Computed values

## Co1 Fe1 Ga1 V1 (F-43m, cubic), +1.6% biaxial strain in the (001) plane, other dimensions held
PBEsol+SOC results
magnetic moment: 0.25 μB per atom

## Ca1 Co1 P2 Rh1 (I-4m2, tetragonal)
PBEsol+SOC results
magnetic moment: 0.17 μB per atom

## CaMnAs (P4/nmm)
LDA results
density of states within about 0.2 eV of the Fermi level: 0.544 states/eV per atom
spin polarisation near the Fermi level: 12.80 %
largest spin moment on one atom: 2.003 μB

## Ga2 Ta3 Zr1 (Fmm2, orthorhombic)
HSE results
density of states within about 0.2 eV of the Fermi level: 0.408 states/eV per atom

## Ag1 V1 (P4/nmm, tetragonal), on the lattice of TiAg
HSE results
calculated band gap: 0.00 eV

## Al4 Sc1 Ti1 (F-43m, cubic)
GGA-PBEsol results
Poisson's ratio (Hill average): 0.173
longitudinal speed of sound in a polycrystal: 8.146 km/s
transverse speed of sound in a polycrystal: 5.124 km/s
elastic Debye temperature: 656.8 K

## As1 B4 In1 P1 Sb3 (P1, triclinic)
r²SCAN results
density: 5.755 g/cm³
mean distance to the nearest neighbour: 2.167 Å
lattice constant a: 5.274 Å
lattice constant b: 6.375 Å
lattice constant c: 6.466 Å
mean distance from Sb to its 3 nearest neighbours: 2.318 Å

## Ga2 S1 Se2 (Cm, monoclinic), -4.5% biaxial strain in the (100) plane, other dimensions held
PET-OMAD-S+D3(BJ) (machine-learned potential) results
remark: without LO-TO splitting
highest zone-center phonon: 372 cm⁻¹

## SrBi2O6 (P-31m), +4.5% biaxial strain in the (10-10) plane
HSE results
remark: without LO-TO splitting
highest zone-center phonon: 582 cm⁻¹

## S1 Zn1 (P3m1, trigonal), -1.5% biaxial strain in the (10-10) plane
GGA-PBEsol results
volume: 18.9 Å³ per atom
expt.: unstrained S1 Zn1 (4-layer polytype, P63mc): volume = 19.81 Å³/atom (diffraction)

## La1 Ru4 Y1 (F-43m, cubic)
GGA-PBEsol results
lowest optical phonon at the zone centre (negative if imaginary): -46.87 cm⁻¹

## Ge1 In1 Mn2 (I4mm, tetragonal)
HSE12s results
remark: doubtful: it relaxed to a cell whose proportions differ from the given one's by over 8%
density of states within about 0.2 eV of the Fermi level: 0.316 states/eV per atom
spin polarisation near the Fermi level: -9.35 %
largest spin moment on one atom: 4.551 μB